DFT results

Task: estimate the HSE result for SiSn in P-6m2 (+0.75% biaxial strain in the (0001) plane).
Answer: computed band gap 0.59 eV

Experimentally, unstrained NaF (Fm-3m) has a band gap of 11.5 eV.
Q: What does PBE0@PBE give for rock-salt sodium fluoride (-3% uniaxial strain along [110])?
A: The computed band gap is 9.30 eV.

Task: estimate the GGA-PBEsol result for As2O6Sr in P-31m, no. 162 (on the lattice of SrSb2O6).
Answer: computed band gap 1.56 eV

As measured, unstrained Mo3Si (Pm-3n) has a band gap of 0 eV (a metal, no gap).
Task: estimate the GGA-PBE result for Mo3Si in Pm-3n (on the lattice of V3Si).
Answer: computed band gap 0.00 eV

Q: What does r2SCAN+D3(BJ) give for RbNaBr2 in P4/mmm?
A: The computed band gap is 4.47 eV.

Task: estimate the GGA-PBE result for Al2CaGa2 in P-3m1, no. 164 (on the lattice of CaAl2Si2).
Answer: computed band gap 0.00 eV

Measurements on BaFBr (P4/nmm) find a band gap of 8.3 eV (excitation spectrum threshold).
Task: estimate the HSE result for matlockite-type BaFBr in P4/nmm.
Answer: computed band gap 6.04 eV

Task: estimate the HSE06@PBE result for CaF4K2 in I4/mmm, no. 139.
Answer: computed band gap 8.16 eV

When NaO2Rh (R-3m) is measured, the band gap is 1.8 eV (298 K, UV-vis diffuse reflectance).
Task: estimate the HSE06@PBE result for O3-NaO2Rh in R-3m, no. 166.
Answer: computed band gap 3.06 eV

In the lab, unstrained AlAs (F-43m) shows a band gap of 2.2 eV (298 K).
Task: estimate the DFT-LDA result for zinc-blende AlAs in F-43m (-1.2% uniaxial strain along [110]).
Answer: computed band gap 1.27 eV

Task: estimate the GGA-PBE result for Na2Te in Fm-3m (+1.6% uniaxial strain along [110], other dimensions held).
Answer: computed band gap 1.80 eV

Measurements on K3Sb (Fm-3m) find a band gap of 1.4 eV (cubic, p-type photocathode).
Task: estimate the PBEsol+D3(BJ) result for cubic potassium antimonide.
Answer: computed band gap 0.74 eV

As measured, unstrained BP (F-43m) has a band gap of 2.0 eV (298 K).
Task: estimate the GW (G0W0 from PBE) result for zinc-blende boron phosphide (+3.38% shear strain between [110] and [001]).
Answer: computed band gap 1.69 eV

Q: What does PBE0 give for MgBe2N2 in P-3m1 (+0.5% uniaxial strain along [0001])?
A: The computed band gap is 6.08 eV.

When CdS (F-43m) is measured, the band gap is 2.42 eV (sphalerite, 298 K).
Task: estimate the GW (G0W0 from PBE) result for cubic cadmium sulfide in F-43m, no. 216.
Answer: computed band gap 1.94 eV

When unstrained InP (sphalerite, F-43m) is measured, the band gap is 1.3 eV.
Q: What does GW (G0W0 from PBE) give for zinc-blende indium phosphide in F-43m, no. 216 (-1.5% biaxial strain in the (001) plane, other dimensions held)?
A: The computed band gap is 1.34 eV.

Task: estimate the r²SCAN result for Al2GaNP2 in P3m1, no. 156 (-0.75% biaxial strain in the (0001) plane).
Answer: computed band gap 0.50 eV

Task: estimate the r2SCAN0 result for Ti2Pt2GeSi in P-4m2 (+4.5% shear strain between [001] and [110]).
Answer: computed band gap 2.34 eV

Experiment gives BaMoO4 (I41/a) an optical gap of 4.3 eV (scheelite, powder, solid-state synthesis at 900 C, crystallite size 154 nm, UV-Vis absorption).
Q: What does HSE06@PBE give for scheelite-type BaMoO4 in I41/a?
A: The computed band gap is 5.85 eV.

Task: estimate the GGA-PBE result for ordered Ga0.5Al0.5N in R-3m, no. 166.
Answer: computed band gap 2.14 eV

In experiments on CuI (F-43m), the band gap is 2.95 eV (sphalerite, 298 K, direct).
Task: estimate the PBEsol0 result for γ-CuI in F-43m.
Answer: computed band gap 2.75 eV

Q: What does r2SCAN+D3(BJ) give for LiH in Fm-3m?
A: The computed band gap is 3.60 eV.

Q: What does HSE give for As2BGa in P-4m2, no. 115?
A: The computed band gap is 1.05 eV.

Experimentally, RbF (Fm-3m) has a band gap of 10.3 eV.
Q: What does HSE06@PBE give for B1 rubidium fluoride?
A: The computed band gap is 7.79 eV.